Calculated properties

PET-OMAD-S (machine-learned potential) gives SrCaLi2P2 [P-3m1, No. 164] (remark: without LO-TO splitting) a highest optical phonon frequency at Γ of 435 1/cm.

r2SCAN gives Ba2SrIn2AsP3 [Cm] a formation enthalpy of -1.0 eV per atom.

HSE06 gives SrAuZnGa [R3m, No. 160] a calculated energy gap of 0.0 eV.

PBEsol gives Y2ScInN4 [Cmmm, No. 65] an electron effective mass m* of 0.25 m_0.

PET-OMat-S (machine-learned potential) predicts that Zr2AuCu [I4/mmm, No. 139] (remark: doubtful: it relaxed to a cell whose proportions differ from the given one's by over 8%) has a c11 of 151.0 GPa, a c12 of 79.67 GPa, a c13 of 112.0 GPa, a c33 of 176.6 GPa and a c44 of 51.54 GPa.

SOGGA11 gives TiCr5Ga2 [P-4m2] an atomic volume of 13 Å3/atom.

r2SCAN predicts that MoWGe4 [Cmmm, No. 65] has an atomic volume of 15 Å3/atom.

HSE06 predicts that CdZn4Te4S [I-4, No. 82] has a calculated direct gap E_g,dir of 2.037 eV.

TASK predicts that Nb2MoCo [P4/mmm, No. 123] (+3.6% strain along [001], no Poisson relaxation) has an electronic density of states near the Fermi level (within about 0.2 eV) of 0.617 states/eV per atom, a mean carrier speed at the Fermi energy of 4.035 10⁵ m/s, a spin polarization ratio near the Fermi energy of 44.72 % and a largest single-site spin moment (m_max) of 1.733 Bohr magnetons.

HSE06 gives LiRuBr6 [R-3] (remark: not the ground state) a calculated energy gap of 0.6 eV.

r2SCAN predicts that MgPd3Ag2 [P-3m1, No. 164] has an electronic density of states near the Fermi level (within about 0.2 eV) of 0.192 states/eV per atom.

LDA gives CdI2-type silicon disulfide [P-3m1, No. 164] ((0001) biaxial strain, ε = +3%) (remark: without LO-TO splitting) a highest optical phonon frequency at Γ of 539 1/cm. Experiment gives unstrained SiS2 (bulk chain structure of edge-sharing tetrahedra, Ibam) a highest zone-centre phonon of 630 cm⁻¹ (Raman).

PBEsol predicts that MgAl2GeN4 [I-42m, No. 121] ((100) biaxial strain, ε = -1.5%) has an atomic volume of 11 Å3/atom.

rev-vdW-DF2 gives ScZr3 [Pmm2, No. 25] (remark: doubtful: the average over energy may be far from the value at the Fermi level itself, and can even change the other way) an electronic density of states near the Fermi level (within about 0.2 eV) of 0.940 states/eV per atom and a mean carrier speed at the Fermi energy of 2.520 10⁵ m/s.

PBEsol predicts that Sc2Pd2CuAu [Amm2, No. 38] has an electronic density of states near the Fermi level (within about 0.2 eV) of 0.600 states/eV per atom.

r2SCAN predicts that Ga5PSb4 [R3m, No. 160] (with the lattice vectors of In5PSb4) has an electronic density of states near the Fermi level (within about 0.2 eV) of 0.056 states/eV per atom.

r²SCAN+D3(BJ) gives CsRbLi2HfSe4 [P2] an atomic volume of 30 Å3/atom.

PET-OMat-S (machine-learned potential) gives Zn3WN4 [I-42m, No. 121] ((100) biaxial strain, ε = -1%) an atomic volume of 12 Å3/atom.

SevenNet-0 (machine-learned potential) predicts that CsPbCl3 [Pm-3m] (on the lattice of CsYbCl3) has a lowest ω_opt(Γ) (< 0 if imaginary) of -36.14 1/cm.

r2SCAN gives Hg3MgSSe3 [Pm] a ρ of 6.693 g cm⁻³, an average nearest-neighbor distance ⟨d_NN⟩ of 2.582 Å, an a-axis length of 7.002 Å, a cell parameter along the b axis of 4.284 Å, a unit-cell edge length c of 7.403 Å and a β (conventional cell) of 90.17 °.

PET-MAD-S 1.6+D3(BJ) (machine-learned potential) gives Sr5MgO6 [C2/m] (+1% biaxial strain in the (100) plane) an E_strained − E_unstrained of 1.880 meV per atom and a mean in-plane normal stress in the tension-positive convention of 1.902 GPa.

r2SCAN predicts that MgHfPd2 [Fm-3m, No. 225] has a calculated energy gap of 0.0 eV.

LDA gives Zr2CuAl [Pmmm, No. 47] a calculated energy gap of 0.0 eV.

MACE-MPA-0 (machine-learned potential) gives KLiZnO2 [P3m1, No. 156] an isotropic shear modulus μ (Hill approximation) of 39.13 GPa, an E_VRH of 98.09 GPa, a c11 of 121.6 GPa, a c12 of 40.82 GPa, a c13 of 34.97 GPa and a c33 of 131.8 GPa.

SCAN predicts that Ag2Al2Se3Te [C2, No. 5] has a directional harmonic mean hole mass ⟨1/m_h*⟩⁻¹ of 0.406 m_0.

HSE06 gives gold(III) phosphate (AuPO4) [C2/c, No. 15] a calculated energy gap of 3.5 eV.

LDA predicts that B2NP [P-4m2, No. 115] has a lowest ω_opt(Γ) (< 0 if imaginary) of 258.3 1/cm.

r2SCAN gives manganese gallium nitride (Mn3GaN) [P4/mmm, No. 123] (remark: not the ground state) an electronic density of states near the Fermi level (within about 0.4 eV) of 0.509 states/eV per atom and a largest single-site spin moment (m_max) of 3.299 Bohr magnetons. Measurements on Mn3GaN (cubic, Pm-3m) find an ordered moment of 2.34 μB (for Mn, 4.2 K).

PBEsol predicts that NiRu3 [C2/m, No. 12] has an atomic volume of 13 Å3/atom.

PET-OMAD-S (machine-learned potential) gives GaB2P3 [P3m1, No. 156] (remark: doubtful: the cell isn't fully relaxed; without LO-TO splitting) a highest optical phonon frequency at Γ of 746 1/cm.

r²SCAN+D3(BJ) predicts that In2Al4Se5S [Cm, No. 8] has a maximum zone-centre phonon frequency ω_max of the modelled cell of 449.8 1/cm and a ΔE_mix vs. C2/m InAl2S3 and C2/m InAl2Se3 of -3.372 meV per atom.

LDA predicts that CaB2C2 [I4/mcm, No. 140] has a calculated energy gap of 0.3 eV.